Within PBE+U, Zn<sub>4</sub>FeGaO<sub>7</sub> [#194] is found to have an enthalpy of formation of -1.83 eV/atom. Pb<sub>3</sub>HfTi<sub>2</sub>O<sub>9</sub> [#35] was studied in DFT-r2SCAN (remark: doubtful: it includes the strain energy of another functional's geometry), where its enthalpy of formation equals -2.67 eV/atom. ordered Hf<sub>1.5</sub>Ti<sub>1.5</sub>C<sub>2</sub> [#156] was studied in revPBE (remark: doubtful: it includes the strain energy of another functional's geometry), where its enthalpy of formation equals -0.71 eV/atom. TlBiMo<sub>2</sub>O<sub>6</sub> [#25] was studied in rev-vdW-DF2, where its enthalpy of formation equals -1.65 eV/atom. Within r2SCAN+rVV10, Ge<sub>2</sub>SbInS<sub>5</sub> [#156] is found to have an enthalpy of formation of -0.41 eV/atom. Within PET-OMat-S (machine-learned potential), ScHgC<sub>2</sub> [#129] is found to have an enthalpy of formation of 0.31 eV/atom. Within DFT-PBE, ordered Ta<sub>0.25</sub>Nb<sub>0.75</sub>C [#65] is found to have an enthalpy of formation of -0.63 eV/atom. Within SevenNet-l3i5 (machine-learned potential), InGa4AlN6 [P3m1] is found to have an enthalpy of formation of -0.52 eV/atom. Within DFT-PBE, AgCuGeTe<sub>3</sub> [#8] is found to have an enthalpy of formation of -0.10 eV/atom. Gd<sub>3</sub>Ni<sub>7</sub>P<sub>4</sub> [#12] was studied in PBE+U, where its enthalpy of formation equals -0.85 eV/atom. Within DFT-PBEsol, NaSbSe2 [R-3m] is found to have an enthalpy of formation of -0.63 eV/atom. Within rev-vdW-DF2, ordered Ga<sub>0.5</sub>Al<sub>0.5</sub>P<sub>0.5</sub>Sb<sub>0.5</sub> [#160] is found to have an enthalpy of formation of -0.22 eV/atom. hexagonal cadmium telluride [#186] was studied in MACE-MPA-0 (machine-learned potential), where its enthalpy of formation equals -0.49 eV/atom. Measurements on CdTe (ZnS type, F-43m) find a formation enthalpy of -102.5 kJ/mol (298 K). Gd<sub>6</sub>Ru<sub>2</sub>Ga [#71] was studied in PBE+U, where its enthalpy of formation equals -0.30 eV/atom. ordered In<sub>0.4</sub>Ga<sub>0.6</sub>P<sub>0.6</sub>As<sub>0.4</sub> [#8] was studied in DFT-PBE, where its enthalpy of formation equals -0.31 eV/atom. ordered AgTa<sub>0.5</sub>Nb<sub>0.5</sub>O<sub>3</sub> [#38] was studied in SevenNet-0 (machine-learned potential), where its enthalpy of formation equals -1.87 eV/atom. Within SevenNet-l3i5 (machine-learned potential), AgYSe<sub>2</sub> [#156] is found to have an enthalpy of formation of -1.09 eV/atom. Within DFT-PBE, Y<sub>4</sub>Te<sub>2</sub>Se [#166] is found to have an enthalpy of formation of -1.25 eV/atom. ordered Sn<sub>0.25</sub>Ge<sub>0.25</sub>Si<sub>0.5</sub>O<sub>2</sub> [#71] was studied in DFT-PBE, where its enthalpy of formation equals -1.89 eV/atom. Within rSCAN, In3AlO6 [R3] (remark: doubtful: it includes the strain energy of another functional's geometry) is found to have an enthalpy of formation of -2.15 eV/atom. rock salt hafnium nitride was studied in DFT (LDA), where its enthalpy of formation equals -2.19 eV/atom. Experimentally, it has a formation enthalpy of -374 kJ/mol (298 K). Mg<sub>3</sub>S<sub>2</sub>Se [#119] was studied in PBE+D3(BJ), where its enthalpy of formation equals -1.34 eV/atom. Within DFT-r2SCAN, hexagonal La2O3 [P-3m1] is found to have an enthalpy of formation of -3.76 eV/atom. Experimentally, it has a formation enthalpy of -1793.7 kJ/mol (A-type hexagonal). VNb<sub>2</sub>CN<sub>2</sub> [#187] was studied in DFT-PBE (remark: doubtful: it includes the strain energy of another functional's geometry), where its enthalpy of formation equals -0.80 eV/atom. NbCo<sub>2</sub> [#164] was studied in LAK (remark: doubtful: it includes the strain energy of another functional's geometry), where its enthalpy of formation equals 0.36 eV/atom. In the lab, NbCo2 (Fd-3m) shows a formation enthalpy of -13.7 kcal/mol (298 K). InBP<sub>2</sub> [#156] was studied in DFT-PBEsol, where its enthalpy of formation equals 0.15 eV/atom. EuCd2Ag3 [Cmmm] was studied in SevenNet-0 (machine-learned potential), where its enthalpy of formation equals -0.25 eV/atom. Within PBE+D3(BJ), Sn3GeSi2N8 [Pm] is found to have an enthalpy of formation of -0.28 eV/atom. Ti<sub>2</sub>NbHfSi<sub>4</sub> [#47] was studied in PET-OMat-S (machine-learned potential), where its enthalpy of formation equals -0.45 eV/atom. NbBiTe4 [Imma] was studied in DFT (LDA) (remark: doubtful: it includes the strain energy of another functional's geometry), where its enthalpy of formation equals -0.16 eV/atom. TiSiN<sub>2</sub>O [#9] was studied in DFT (LDA), where its enthalpy of formation equals -1.99 eV/atom. TaNbP2 [Pmm2] (Pmm2 order with 12% unlike pairs) was studied in PET-OMAD-S (machine-learned potential), where its enthalpy of formation equals -1.07 eV/atom.